When Al1 Co2 Ti1 in P4/mmm, no. 123 is calculated with MACE-MPA-0 (machine-learned potential), the ΔH_f is -0.55 eV atom⁻¹. In experiments on Al1 Co2 Ti1 (Fm-3m), the formation enthalpy is -220 kJ/mol, or -0.57 eV/atom (powder, 298 K, high-temperature direct synthesis calorimetry).